First-principles data

DD-r2SCANH with spin-orbit coupling predicts that ordered Ba₁.₅Sr₀.₅ZrNbO₆ (No. 147) has a calculated bandgap energy of 2.24 eV.
GW (G₀W₀@r2SCAN) gives ordered Mg₀.₈Zn₀.₂S (No. 4) (start: r²SCAN) a calculated bandgap energy of 5.19 eV.
HSE06 gives Cu₈Ba₈KP₈ (No. 164) a calculated bandgap energy of 0.00 eV.
r2SCAN+rVV10 gives Cr₂Sn₃O₂₂P₄ (No. 2) a calculated bandgap energy of 2.66 eV.
HSE06 predicts that gamma-CuBr has a calculated bandgap energy of 2.22 eV. In experiments on it, the band gap is 3.08 eV (γ, cubic, direct, at low temperature).
r²SCAN gives Ga₃Y₄Te (No. 63) a calculated bandgap energy of 0.00 eV.
r²SCAN predicts that GeV₂O₅ (No. 63) has a calculated bandgap energy of 0.82 eV.
HSE06+D3 gives LuGeSe₃ (No. 14) a calculated bandgap energy of 2.20 eV.
evGW0 gives WTl₄O₅ (No. 79) a calculated bandgap energy of 2.92 eV.
DD-r2SCANH with spin-orbit coupling predicts that SrAl2O4 (P21) has a calculated bandgap energy of 8.01 eV. In experiments on it, the band gap is 6.5 eV.
r2SCAN+rVV10 predicts that BaAg2GeS4 (Ama2) has a calculated bandgap energy of 1.79 eV. When BaAg2GeS4 (tetragonal, I-42m) is measured, the band gap is 2.02 eV.
HSEsol gives ZnSi(BO3)2 (R-3) a calculated bandgap energy of 7.51 eV.
r2SCAN+rVV10 predicts that OsSbTe (P21/c) has a calculated bandgap energy of 1.14 eV.
HSE06 predicts that wurtzite BeSe has a calculated bandgap energy of 4.12 eV. Experimentally, BeSe (F-43m) has a band gap of 4.2 eV.
HSE06 gives LiGdHg22Cd8S32 (P-42m) a calculated bandgap energy of 1.14 eV.
r²SCAN predicts that WTi₄C₄ (No. 87) has a calculated bandgap energy of 0.00 eV.